Computed values

According to HSE03, Cl6Cs2Pd in Fm-3m, #225 has a calculated E_gap of 2.33 eV. At the GGA-PBEsol level, HfZr4O10 in I4/m (remark: doubtful) shows a hole effective mass m_h* harmonically averaged over directions of 0.705 m_0. At the HSE06@PBE level, a sheet of BiSbSeTe2 in R3m (2 layers) shows a calculated minimum direct energy gap of 0.732 eV. At the GGA-PBE level, a 2D form of In2SeTe (remark: doubtful) shows an electron affinity χ of 4.27 eV. According to GGA-PBE, the (110) surface of V2WTi in Fm-3m (4.3 Å film) (remark: doubtful: it includes the strain energy of another functional's geometry) has a surface formation energy of 2.35 J/m2. According to r2SCAN0, CsKB6H6 in F-43m has a calculated E_gap of 6.51 eV. According to GGA-PBE, a neutral platinum vacancy in L10 PdPt (Pd-rich case, periodic cell with 32 atoms) has a ΔE_f of 1.22 eV. According to MACE-MPA-0 (machine-learned potential), C substituting for N in δ′-Ti2N in I41/amd (1 in 10) has a substitution energy of 2.07 eV. According to GGA-PBEsol, a neutral As vacancy in K2GeAs2 in Ibam (30-atom cell) has an average outward displacement of the defect's nearest neighbors of -0.154 Å and a displacement d_max of the most displaced host atom of 0.243 Å. At the HSE06@PBE level, the 2H-GaP (10-10) surface (13.3 Å slab) shows an ionization potential (IP) of 5.63 eV. When GaP (F-43m) is measured, the ionisation energy is 6 eV (approximate). At the GGA-PBE level, the (11-20) surface of GeSiCSn in P3m1 (5.6 Å film) shows an electronic density of states near the Fermi level (within about 0.2 eV) of 0.351 states/eV per atom. At the GGA-PBEsol level, Sb substituting for Si (site 1 of 2) in GeSi3O8 in C2 (1 in 12) shows a substitution energy of 6.52 eV. According to PBE+D3(BJ), a neutral sulfur-on-tellurium antisite in S2SeTeZr2 in P3m1, #156 (supercell of 24 atoms) has an electronic density of states near the Fermi level (within about 0.4 eV) of 0.423 states/eV per atom. At the PET-OMat-S (machine-learned potential) level, AsGa3InSb3 in Amm2, #38 shows a volume of 29.9 Å³/atom. According to GGA-PBEsol, SnCd2Se2Te in P-3m1 has a unit cell dimension a of 4.170 Å, a c of 10.02 Å, a mass per unit volume of 6.922 g cm⁻³, a mean NN distance of 2.895 Å and a shortest interatomic distance of 2.859 Å. According to PET-OMAD-S (machine-learned potential), baddeleyite-type HfO2 has a volume of 11.3 Å³/atom. Experiment gives it a volume of 11.53 Å³/atom (diffraction).